With r2SCAN, we obtain for orthorhombic zirconium gallium phosphide (Zr2GaP) (Cmcm, No. 63) a volume of 19 Å³/atom.

Calculations on TiNiPdAl (F-43m) with r2SCAN yield a volume of 14 Å³/atom.

Calculations on CsCl-type VFe with r2SCAN yield a volume of 13 Å³/atom. When it is measured, the volume is 12.32 Å³/atom (diffraction).

With r2SCAN, we obtain for Ta5S8 (P63/mmc) a volume of 18 Å³/atom.

Calculations on orthorhombic intermetallic Pd6Zn5 (Immm, No. 71) with r2SCAN yield a volume of 15 Å³/atom.

With r2SCAN+rVV10, we obtain for Cu3MnTe4 (P-43m) a volume of 24 Å³/atom.

Calculations on Na2MgCrF7 weberite with r2SCAN+U yield a volume of 12 Å³/atom.

With r2SCAN, we obtain for tetragonal intermetallic SrInSn2 (P4/mmm, No. 123) a volume of 30 Å³/atom.

Calculations on monoclinic C10H8Ag3ClN2O4S2 (C2/c, No. 15) with r2SCAN+rVV10 yield a volume of 12 Å³/atom.

With r2SCAN, we obtain for orthorhombic barium nickel silicide (BaNiSi3) (Cmcm, No. 63) a volume of 19 Å³/atom.

With r2SCAN+rVV10, we obtain for rhombohedral barium cerium titanium sulfide (Ba3CeTiS6) (R-3c, No. 167) a volume of 26 Å³/atom.

Calculations on monoclinic Cd2AsCl2 (P2_1/c, No. 14) with r2SCAN+rVV10 yield a volume of 25 Å³/atom. As measured, it has a volume of 25.63 Å³/atom (diffraction).

Calculations on orthorhombic calcium platinum silicide (CaPt5Si3) (Cmcm, No. 63) with r2SCAN yield a volume of 17 Å³/atom.

Calculations on rocksalt plutonium monophosphide with r2SCAN yield a volume of 23 Å³/atom. Measurements on it find a volume of 22.71 Å³/atom (diffraction).

With r2SCAN, we obtain for tetragonal intermetallic ZrPd14Ag (P4/mmm, No. 123) a volume of 15 Å³/atom.

Calculations on trigonal thallium plutonium iodide (TlPu2I6) (P-31m, No. 162) with r2SCAN+U yield a volume of 48 Å³/atom.

Calculations on trigonal SrAlIO6 (P-31c, No. 163) with r2SCAN yield a volume of 13 Å³/atom.

Calculations on monoclinic rubidium lead tin selenide (Rb2PbSn2Se4) (C2/m, No. 12) with r2SCAN+rVV10 yield a volume of 32 Å³/atom.

Calculations on rhombohedral strontium lanthanum zirconium oxide (SrLa2ZrO6) (R3, No. 146) with r2SCAN yield a volume of 16 Å³/atom.

Calculations on monoclinic CrCmO4Cl (C2/m, No. 12) with r2SCAN yield a volume of 17 Å³/atom.

With r2SCAN, we obtain for tetragonal strontium zinc gallium germanide (Sr2Zn4Ga3Ge) (P-4m2, No. 115) a volume of 20 Å³/atom.

With r2SCAN+rVV10, we obtain for orthorhombic barium gadolinium indium selenide (Ba2GdInSe5) (Cmc2_1, No. 36) a volume of 30 Å³/atom. In experiments on Ba2GdInSe5 (Cmc21), the volume is 29.57 Å³/atom (153 K, diffraction).

Calculations on orthorhombic intermetallic Ba4AgGa3 (Pmm2, No. 25) with r2SCAN yield a volume of 35 Å³/atom.

Calculations on MnIrGe (Pnma) with r2SCAN yield a volume of 15 Å³/atom.

With r2SCAN, we obtain for cubic sodium strontium rhodium hydride (NaSrRhH6) (F-43m, No. 216) a volume of 11 Å³/atom.

Calculations on C15 NbCo2 (Fd-3m) with r2SCAN yield a volume of 13 Å³/atom. In the lab, NbCo2 (Fd-3m) shows a volume of 12.95 Å³/atom (diffraction).

With r2SCAN, we obtain for hexagonal Eu3N2Cl (P6_3/mmc, No. 194) a volume of 19 Å³/atom.

With r2SCAN, we obtain for Mn2NiPtSb2 (R3m) a volume of 19 Å³/atom.

With r2SCAN, we obtain for Ta2Ni3Pt2 (C2/m) a volume of 14 Å³/atom.

Calculations on rhombohedral intermetallic Y3CoNi8 (R-3m, No. 166) with r2SCAN yield a volume of 14 Å³/atom.

Calculations on monoclinic Rb2NaAsBr6 (P2_1/c, No. 14) with r2SCAN+rVV10 yield a volume of 32 Å³/atom.

Calculations on orthorhombic intermetallic Mg2TiPd3 (Cmmm, No. 65) with r2SCAN yield a volume of 16 Å³/atom.